When Ti<sub>2</sub>Al<sub>18</sub>Ga<sub>4</sub>NiMg<sub>2</sub>Na<sub>2</sub>O<sub>41</sub> (R3m) is calculated with r2SCAN meta-GGA, the maximum local magnetic moment is 1.62 μ_B, the μ<sub>0M</sub> is 0.00 T and the FM stabilisation energy against the most favourable competing order is -3 meV per magnetic atom.
When W<sub>6</sub>ThLa<sub>3</sub>O<sub>24</sub> (P-1) is calculated with HSE06 hybrid DFT (remark: the magnetic order is undecided), the maximum local magnetic moment is 0.32 μ_B, the μ<sub>0M</sub> is 0.02 T and the FM stabilisation energy against the most favourable competing order is 4 meV per magnetic atom.
We ran r²SCAN+U on Sr2CoMoO6 (C2/m) and found that its maximum local magnetic moment is 2.61 μ_B, its μ<sub>0M</sub> is 0.00 T and its FM stabilisation energy against the most favourable competing order is -12 meV per magnetic atom.
We ran SCAN on Ca2ZnMnO5 (Ima2) and found that its maximum local magnetic moment is 2.33 μ_B, its μ<sub>0M</sub> is 0.00 T and its FM stabilisation energy against the most favourable competing order is -38 meV per magnetic atom.
We ran r2SCAN meta-GGA on FeTiN2 (P4/nmm) and found that its maximum local magnetic moment is 3.37 μ_B, its μ<sub>0M</sub> is 0.00 T, its magnitude of the spin polarization at the Fermi level is 0.00 % and its FM stabilisation energy against the most favourable competing order is -70 meV per magnetic atom.
We ran r2SCAN meta-GGA on Bi<sub>4</sub>NiFe<sub>2</sub>Mn<sub>2</sub> (C2/m) and found that its maximum local magnetic moment is 3.74 μ_B, its μ<sub>0M</sub> is 0.81 T, its magnitude of the spin polarization at the Fermi level is 13 % and its FM stabilisation energy against the most favourable competing order is 14 meV per magnetic atom.
When GdSc3S6 (P21/m) is calculated with r2SCAN meta-GGA (remark: the magnetic order is undecided), the maximum local magnetic moment is 6.98 μ_B, the μ<sub>0M</sub> is 0.40 T and the FM stabilisation energy against the most favourable competing order is 0.0 meV per magnetic atom.
When Zr<sub>4</sub>O (R-3m) is calculated with r2SCAN meta-GGA (remark: the magnetic order is undecided), the maximum local magnetic moment is 0.10 μ_B, the μ<sub>0M</sub> is 0.05 T and the magnitude of the spin polarization at the Fermi level is 11 %.
When layered TiLiO<sub>2</sub> is calculated with r2SCAN meta-GGA (remark: the magnetic order is undecided), the maximum local magnetic moment is 0.65 μ_B, the μ<sub>0M</sub> is 0.00 T, the magnitude of the spin polarization at the Fermi level is 0.00 % and the FM stabilisation energy against the most favourable competing order is -4 meV per magnetic atom.
When Ca2MnN2 (C2/m) is calculated with r2SCAN meta-GGA, the maximum local magnetic moment is 2.07 μ_B, the μ<sub>0M</sub> is 0.00 T and the FM stabilisation energy against the most favourable competing order is -203 meV per magnetic atom.
Experiment gives MnMgO3 (R-3) an ordered moment of 2.527 μB (for Mn, 3 K, powder neutron diffraction). When MnMgO<sub>3</sub> ilmenite is calculated with HSE06 hybrid DFT, the maximum local magnetic moment is 2.60 μ_B, the μ<sub>0M</sub> is 0.00 T and the FM stabilisation energy against the most favourable competing order is -2 meV per magnetic atom.
We ran r²SCAN+U+rVV10 on Cr<sub>3</sub>Fe<sub>2</sub>O<sub>12</sub> (C2/c) and found that its maximum local magnetic moment is 3.79 μ_B, its μ<sub>0M</sub> is 0.00 T and its FM stabilisation energy against the most favourable competing order is -14 meV per magnetic atom.